Calculated properties

Task: estimate the HSE result for Zn substituting for Cu in Cu2GaAlTe4 [I-42m] (1 in 8).
Answer: calculated max. energy gap near E_F 0.934 eV and calculated HOMO-LUMO gap 0.000 eV
In the lab, Cu2GaAlTe4 (alloy, I-42d) shows a band gap of 1.65 eV (film, optical absorption).

Q: What does PET-OMAD-S (machine-learned potential) give for Ge8 Mo3 V1 [Immm, No. 71]?
A: The shear modulus (VRH average) is 120.8 GPa, the E_Hill is 290.2 GPa, the largest normal-mode wavenumber at the simulation cell's Brillouin-zone center is 263.2 cm-1, the energy relative to the composition-weighted average of MoGe₂ and VGe₂ in their I4/mmm forms is -0.871 meV per atom, the Poisson's ratio from the Hill-averaged bulk and shear moduli is 0.201 and the polycrystalline longitudinal sound velocity is 6.100 km s⁻¹.

Q: What does r²SCAN give for the Co4 Ge4 Sc1 Sn2 (0 0 1) surface [I4̄2m, No. 121] (12.4 Å film)?
A: The D(E) averaged from about 0.2 eV below to about 0.2 eV above E_F is 0.553 states/eV per atom.

Task: estimate the GGA-PBEsol result for Sb substituting for Ta in L12 TaCo3 [Pm-3m] (1 in 8).
Answer: substitution energy 1.40 eV

Task: estimate the WC result for Mo1 N3 Y1 [P2₁/m, No. 11].
Answer: calculated band gap E_g 1.20 eV

Task: estimate the r2SCAN+SOC result for a Nb_Ti center in Al5 Ru1 Ti1 [P4/mmm, No. 123] (1 in 4).
Answer: substitution energy 0.27 eV

Task: estimate the r²SCAN result for the (11-20) surface of LaFeO3 [R-3c] (5.4 Å film).
Answer: D(E) averaged from about 0.2 eV below to about 0.2 eV above E_F 0.344 states/eV per atom and maximum local spin moment 3.523 μ_B

Q: What does r2SCAN+D3(BJ) give for S6 Se1 Zn7 [Imm2, No. 44]?
A: The calculated max. energy gap near E_F is 2.455 eV and the calculated HOMO-LUMO gap is 2.455 eV.

Q: What does r²SCAN give for a Mn_Ru center (next to 4 Al, 1 Pt, 5 Ru and 4 Ti) in Al3 Pt2 Ru2 Ti1 [P4mm, No. 99] (1 in 8)?
A: The unit cell dimension a is 3.084 Å, the length of lattice vector c is 11.79 Å, the average of the 14 shortest interatomic distances from the doping site is 2.783 Å and the change in average atomic volume is -0.636 %.

Q: What does LDA give for the Ag2 Al2 Cu1 (0 1 0) surface [Imm2, No. 44] (3.8 Å film) (remark: doubtful)?
A: The D(E) averaged from about 0.2 eV below to about 0.2 eV above E_F is 0.341 states/eV per atom.

Task: estimate the HSE result for the B1 Hf1 (0 0 1) surface [Cmcm, No. 63] (11.2 Å film) (remark: doubtful: it includes the strain energy of another functional's geometry).
Answer: γ_surf 2.87 J/m^2

Q: What does GGA-PBEsol give for S substituting for N (next to 3 Ta and 3 Ti) in Ti2TaW2N5 [P3m1] (1 in 20)?
A: The D(E) averaged from about 0.4 eV below to about 0.4 eV above E_F is 0.414 states/eV per atom.

Task: estimate the HISS+SOC result for the (010) surface of InAl2AsSb2 [Imm2] (12.9 Å film).
Answer: calculated minimum direct energy gap 1.927 eV

Task: estimate the r2SCAN+rVV10 result for a Se_Si center in chalcopyrite ZnSiP₂ (1 in 8).
Answer: calculated max. energy gap near E_F 0.363 eV and calculated HOMO-LUMO gap 0.363 eV
In the lab, undoped ZnSiP2 (I-42d) shows a band gap of 2.13 eV (77 K, pseudodirect, possibly indirect or defect-related; E perpendicular to c, absorption).

Task: estimate the HSE result for the (100) surface of YNiGe3 [Cmmm] (6.1 Å film).
Answer: D(E) averaged from about 0.2 eV below to about 0.2 eV above E_F 0.403 states/eV per atom

Task: estimate the GGA-PBEsol result for a (110) thin film of Cu1 Ge1 P2 (about 8 Å thick (on the ordered crystal's own axes)).
Answer: WF 5.02 eV

Task: estimate the r²SCAN result for Al3 Cu1 Ni3 Pt1 [P4mm, No. 99].
Answer: D(E) averaged from about 0.4 eV below to about 0.4 eV above E_F 0.411 states/eV per atom

Task: estimate the optB88-vdW result for a neutral v_Ru center (site 2 of 2) in Al6 Co1 Rh2 Ru3 [Cmmm, No. 65] (36-atom cell).
Answer: D(E) averaged from about 0.4 eV below to about 0.4 eV above E_F 0.460 states/eV per atom

Q: What does r²SCAN give for Cu1 K1 Na1 S2 [Cmc2₁, No. 36]?
A: The formation energy per atom is -0.87 eV/atom.

Task: estimate the r2SCAN+rVV10 result for the (010) surface of VCr [Cmmm] (6.2 Å film).
Answer: WF 5.06 eV

Task: estimate the HSE result for an O_F center in rutile MgF₂ (3.12% O).
Answer: unit cell dimension a 4.650 Å, length of lattice vector c 3.057 Å, average of the 3 shortest interatomic distances from the doping site 2.043 Å and change in average atomic volume 0.458 %

Q: What does SOGGA11 give for a neutral Alᵢ center in Al1 In2 Sr2 [C2/m, No. 12] (30-atom cell)?
A: The D(E) averaged from about 0.4 eV below to about 0.4 eV above E_F is 0.457 states/eV per atom.

Task: estimate the GGA-PBEsol result for Al5 As4 In1 Sb2 [Pm, No. 6].
Answer: V/N 25.8 A^3/atom

Q: What does r2SCAN+D3(BJ) give for a neutral v_H center in As1 Ca1 H1 Zn1 [R3̄m, No. 166] (56-atom cell, from the pure elements)?
A: The defect formation enthalpy ΔH_f is 1.15 eV.

Task: estimate the LAK result for the (11-20) surface of CdHgSSe [P3m1] (8.5 Å film).
Answer: CBM depth below vacuum 4.36 eV

Q: What does vdW-DF3-opt2 give for Ag1 Pd1 Si2 Sr1 [I4̄m2, No. 119]?
A: The D(E) averaged from about 0.2 eV below to about 0.2 eV above E_F is 0.434 states/eV per atom.

Task: estimate the HSE result for P1 Sb3 Sr4 Zn2 [Cm, No. 8].
Answer: density ρ 4.801 g/cm³, nearest-neighbor distance averaged over all atoms 2.843 Å, unit cell dimension a 14.79 Å, lattice parameter b 6.634 Å, length of lattice vector c 6.887 Å and conventional unit cell angle β 116.0 °

Task: estimate the r²SCAN result for the (101) surface of Fe2Ge [I4/mmm] (11.3 Å film).
Answer: γ_surf 1.58 J/m^2

Q: What does HSE give for the O4 Pb1 Zr1 (1 1 0) surface [I4₁/a, No. 88] (7.4 Å film)?
A: The nearest-neighbor distance averaged over all atoms is 2.043 Å, the slab thickness between the outermost nuclei is 5.826 Å and the shortest nearest-neighbor distance is 1.968 Å.

Q: What does rVV10 give for Ga1 In5 Se5 Te1 [Cm, No. 8]?
A: The formation energy per atom is -0.44 eV/atom.

Q: What does r²SCAN give for the Si8 Ta1 W3 (0 0 1) surface [C2/m, No. 12] (4.0 Å film)?
A: The D(E) averaged from about 0.2 eV below to about 0.2 eV above E_F is 0.783 states/eV per atom.

Task: estimate the HSE result for Al7 Rh8 Sb1 [I4/mmm, No. 139] (close pair).
Answer: D(E) averaged from about 0.4 eV below to about 0.4 eV above E_F 0.245 states/eV per atom